Calculated properties

crystal; symmetry; system; functional; remark; result; experimental value
ZrS2; P63mc; -; r²SCAN+D3(BJ); -; average volume per atom 23.0 A^3/atom; -
AlInSi2O7; C2; -; DFT (PBEsol); -; total (electronic + ionic) dielectric constant 12.7; -
β-cristobalite SiO2; I-42d; under uniaxial strain of -1% in the [110] direction; hybrid DFT (HSE06); -; computed minimum direct band gap 7.719 eV; unstrained SiO2 (P42/mnm): optical gap 8.75 eV (single crystal, 290 K, optical absorption threshold)
YScF6; Fm-3m; -; DFT (r2SCAN); without LO-TO splitting; highest optical phonon frequency at Γ 618 cm⁻¹; -
BaZrAs2O8; C2/m; -; evGW@r²SCAN; -; computed band-gap energy 7.65 eV; -
ordered Na1.5Li0.5Se; P-4m2; -; BEEF-vdW; doubtful; hole effective mass (harmonic mean over directions) 0.797 m0; -
cubic MgO2; -; -; SOGGA; -; computed band-gap energy 3.89 eV; MgO2 (Pa-3): optical gap 4.41 eV (nanostructure, UV-Vis absorption)
Sc2Se2Te; Immm; (100)-plane biaxial strain: +1.5%; DFT (r2SCAN); -; "a-axis lattice constant 3.956 Å; unit cell dimension b 5.457 Å; lattice constant c 12.86 Å; density ρ 4.492 g/cm³; nearest-neighbor distance averaged over all atoms 2.740 Å; d_min(Se–first shell) 2.693 Å"; -